First-principles data

| crystal | space group | case | method | calculated bandgap energy [eV] | observed |
|---|---|---|---|---|---|
| Ca2AlTaO6 | P4/mmm, No. 123 | - | HSE06@PBE | 3.53 | - |
| Zn4CBr4 | I4/mmm, No. 139 | - | DFT (LDA) | 0.00 | - |
| half-Heusler ThPtSn | - | - | hybrid DFT (HSE06) | 1.10 | - |
| zinc-blende ZnS | F-43m, No. 216 | +2% uniaxial strain along [111], other dimensions held | revPBE+D3(BJ) | 2.19 | unstrained ZnS (sphalerite, F-43m): band gap = 3.6 eV (at Γ) |
| Pb2ZrTiO6 (PZT 50/50) | Amm2, No. 38 | - | GW (G₀W₀@PBE) | 2.67 | - |
| Ti7C3N4 | R3m, No. 160 | +1.5% biaxial strain in the (11-20) plane, other dimensions held | DFT (r2SCAN) | 0.00 | - |
| MoSnO4 | Pmn21 | - | DFT (PBEsol) | 0.00 | - |
| W3MoO12 | P4, No. 75 | -1.5% biaxial strain in the (001) plane | HSE06@PBE | 2.49 | - |
| K3Ca2SbO6 | Fddd, No. 70 | +3.38% shear strain between [001] and [010] | DFT (PBEsol) | 2.84 | - |
| WMoO6 | P2_1, No. 4 | - | PBE0@PBE | 3.53 | - |
| Nb8Ni2SnSi | P422, No. 89 | +1.5% biaxial strain in the (110) plane | vdW-DF | 0.00 | - |
| Zn3Sb2 | Pn-3m | - | PBE+D3 | 0.00 | - |
| monoclinic zirconia | - | - | HSE06@PBE | 5.56 | band gap = 5.5 eV |
| 1T-tin diselenide | - | - | HSE06@PBE | 0.92 | band gap = 1.0 eV (n-type) |
| Ni2Al | P-3m1 | +1.5% uniaxial strain along [11-20] | DFT (r2SCAN) | 0.00 | - |
| Li3SbS4 (lithium thioantimonate) | P-43m, No. 215 | - | GW (G₀W₀@PBE) | 4.86 | - |